{"compound": "ordered Mg₀.₅Hg₀.₅S", "space_group": "No. 33", "system": "(010) facet, film thickness 8.1 Å", "method": "HSE12s", "valence band maximum below the vacuum level [eV]": 6.9}
{"compound": "BeHgS2", "space_group": "Pna21", "system": "(100) surface, 12.8 Å film", "method": "r2SCAN", "valence band maximum below the vacuum level [eV]": 6.3}
{"compound": "AuCoF₆", "system": "neutral vacant F site (site 2 of 3) in a sheet, 32-atom supercell", "method": "HSE06", "remark": "doubtful", "valence band maximum below the vacuum level [eV]": 8.2}
{"compound": "SnSe", "space_group": "No. 11", "system": "free-standing 2D crystal, number of layers: 4", "method": "rVV10", "remark": "doubtful: the cells may differ in a second way, such as a distortion that only some of them made, so their differences needn't come from the stated change", "valence band maximum below the vacuum level [eV]": 4.5, "experimental value": "SnSe (orthorhombic (GeS-type, Pnma)): ionisation energy = 4.92 eV ((100) face, XPS secondary cut-off)"}